Nb$_2$SnO$_6$ (space group P-3m1), at 2 GPa by PBE → calculated band-gap energy 1.07 eV; vs observed: Nb2SnO6 (C2/c) at ambient pressure: optical gap 2.33 eV (roughly, with about 2.45 eV in most powders from a flux, at an unstated temperature, by diffuse reflectance)
α-B, -1.6% biaxial strain in the (10-10) plane by GW (G0W0@PBE) → calculated band-gap energy 1.85 eV; vs observed: unstrained B (phase not stated): band gap 1.55 eV (298 K)
B3 ZnO, -4.5% biaxial strain in the (110) plane by PBE0@PBE → calculated band-gap energy 3.13 eV; vs observed: unstrained ZnO (zinc blende, F-43m): band gap 3.27 eV
Y$_2$TaAsO$_8$ (space group Cm), -1% biaxial strain in the (100) plane by PBEsol → calculated band-gap energy 2.46 eV
InAlP$_2$ (space group P3m1) by GW (G0W0@PBE) → calculated band-gap energy 1.95 eV; vs observed: Al0.5In0.5P (alloy, F-43m): smallest direct gap 2.69 eV (film, 5 K)
In4AlGaSe6, sheet by HSE06@PBE → calculated band-gap energy 2.54 eV
anti-CdCl2-type Cs$_2$O by HSE06@PBE → calculated band-gap energy 2.29 eV; vs observed: band gap 2.0 eV
Li$_2$CuAlAs$_2$ (space group R3m) by MS2 → calculated band-gap energy 0.00 eV